DFT-PBE predicts that the (010) surface of TiNbSi4 [Amm2] (3.6 Å film) has a mean distance to the nearest neighbour of 2.467 Å, a distance between the film's outermost nuclei of 3.334 Å and a shortest distance between two atoms of 2.363 Å. PBE+D4 gives MgCd2Zn2HgO6 [Cm] (remark: doubtful: the gap is so narrow that the bands may be crossed or inverted) a theoretical band gap of 0.10 eV. DFT-PBEsol predicts that CoMnN2 [R3m] has a lattice constant a of 2.978 Å, a lattice constant c of 14.51 Å, a density of 6.341 g/cm³, a mean distance to the nearest neighbour of 1.784 Å and a shortest distance between two atoms of 1.745 Å. PET-MAD-S 1.6 (machine-learned potential) gives the (11-20) surface of ordered SnS0.5Se0.5 [R-3m] (10.5 Å slab) a surface energy of 0.42 J/m2. PBE+D4 gives a neutral Sb monovacancy (VSb) in B3 AlSb (supercell of 54 atoms) (remark: doubtful: the moment doesn't fit the electron count, so bands are partly filled on this k-mesh) a net spin moment of the cell of 0.748 μB and a largest spin moment on one atom of 0.031 μB. DFT-PBE gives Mo4AlCP2 [P-3m1] a lattice constant a of 3.116 Å and a lattice constant c of 13.44 Å. SCAN gives Al replacing Ge (AlGe) (next to 1 Ge and 3 Si) in ordered Ge0.75Si0.25 [P6_3mc] (doped at 1 in 24, biaxially strained by -1.6% in the (0001) plane) (remark: doubtful: it includes the strain energy of another functional's geometry) a substitution energy of 0.45 eV. DFT-PBE gives the (100) surface of β-Ga2O3 [C2/m] (18.2 Å slab) a surface energy of 0.47 J/m2. DFT-PBEsol predicts that La2ScAlO6 [R-3] has a volume of 11.9 Å³/atom. DFT-r2SCAN gives purple plague (AuAl2) [Fm-3m] a volume of 18.1 Å³/atom. Experiment gives it a volume of 18.00 Å³/atom (diffraction). DFT-PBE gives the (100) surface of ordered Ga0.5Al0.5P [P-4m2] (5.8 Å slab) a mean distance to the nearest neighbour of 2.357 Å, a distance between the film's outermost nuclei of 4.315 Å and a shortest distance between two atoms of 2.334 Å. DFT-PBE predicts that Hf replacing Ta (HfTa) in ordered Ta0.25Nb0.75N [P-6m2] (substitution level 1/4) has a lattice constant a of 2.965 Å, a lattice constant c of 11.54 Å, a mean distance from the doped site to its 6 nearest neighbours of 2.268 Å and a change in volume per atom of 0.550 %. DFT-r2SCAN gives ordered Sn0.5Si4.5C [Cm] a theoretical band gap of 0.00 eV. DFT-r2SCAN gives B replacing C (BC) (next to 2 Hf and 4 Zr) in HfZr4C2N3 [Cm] (substitution level 1/6) a density of states within about 0.4 eV of the Fermi level of 0.236 states/eV per atom. PET-OMat-S (machine-learned potential) predicts that Sn replacing Ge (SnGe) (6-fold site) in γ-Ge3N4 (substitution level 1/12) has a substitution energy of 1.07 eV. DFT-PBEsol gives the (001) surface of rock salt ZrN (11.4 Å slab) a surface energy of 1.62 J/m2. PBE0@PBE gives the (11-20) surface of LiInO2 [R-3m] (7.9 Å film) an ionization potential of 6.97 eV. DFT (LDA) gives CuTiCrS4 [Imma] (remark: doubtful: it includes the strain energy of another functional's geometry) a formation energy of -1.02 eV/atom. DFT-PBE predicts that the (11-20) surface of MgPbSSe [R3m] (8.1 Å slab) has a surface energy of 0.30 J/m2. HSE06@PBE gives Sr2CaF6 [P-3m1] a theoretical smallest direct gap of 9.505 eV. SevenNet-0 (machine-learned potential) gives Mn2CoAu [P4/mmm] (remark: not the ground state; doubtful: it relaxed to a cell whose proportions differ from the given one's by over 8%) a lowest optical phonon at the zone centre (negative if imaginary) of 88.00 cm⁻¹. WC predicts that GeSi2N4 [P2_1/m] has a theoretical widest gap near the Fermi level of 3.619 eV and a theoretical gap between filled and empty levels of 3.619 eV. PET-OMat-S (machine-learned potential) gives Ag2CuAl [Cm] a lowest optical phonon at the zone centre (negative if imaginary) of 65.56 cm⁻¹. MACE-MPA-0 (machine-learned potential) gives HfZrGe2O8 [P422] a shear modulus (Hill average) of 74.99 GPa, a Young's modulus (Hill average) of 202.3 GPa, an elastic constant C11 of 315.7 GPa, an elastic constant C12 of 202.6 GPa, an elastic constant C13 of 131.1 GPa and an elastic constant C33 of 452.1 GPa. DFT-PBEsol gives neutral interstitial N (N(i)) in epsilon-Ti2N [P4_2/mnm] (supercell of 24 atoms, under titanium-rich conditions) (remark: doubtful: it includes the strain energy of another functional's geometry) a formation energy of 2.58 eV. DFT-PBEsol gives a neutral Rh monovacancy (VRh) in LaRh3B2 [P6/mmm] (supercell of 36 atoms) a density of states within about 0.4 eV of the Fermi level of 0.466 states/eV per atom. DFT-PBEsol predicts that PtNiGe2 [Pmc2_1] has a density of states within about 0.2 eV of the Fermi level of 0.295 states/eV per atom. MACE-MPA-0 (machine-learned potential) predicts that a neutral Hf monovacancy (VHf) (site 3 of 3) in Hf3Ti2NbN6 [Pm] (24-site supercell, all Δμ = 0 relative to the elemental phases) has a formation energy of 3.49 eV. PBE+D4 predicts that N replacing O (NO) in zincite (ZnO) (substitution level 1/18) has a theoretical widest gap near the Fermi level of 0.551 eV and a theoretical gap between filled and empty levels of 0.000 eV. In experiments on undoped ZnO (adamantine, P63mc), the band gap is 3.3 eV (300 K). DFT-PBEsol gives the (100) surface of CuAl5 [Cmmm] (7.9 Å slab) a mean distance to the nearest neighbour of 2.670 Å, a distance between the film's outermost nuclei of 6.171 Å and a shortest distance between two atoms of 2.513 Å. DFT (LDA) predicts that FeCoNi [C2/m] has a lattice constant a of 12.60 Å, a lattice constant b of 2.406 Å, a lattice constant c of 4.197 Å, a density of 9.600 g/cm³, a mean distance to the nearest neighbour of 2.406 Å and a β of the conventional cell of 109.4 °. MACE-MPA-0 (machine-learned potential) predicts that a neutral N monovacancy (VN) (site 1 of 6) in In2Ga3AlN6 [P3m1] (36-site supercell, all Δμ = 0 relative to the elemental phases) has a formation energy of 0.84 eV.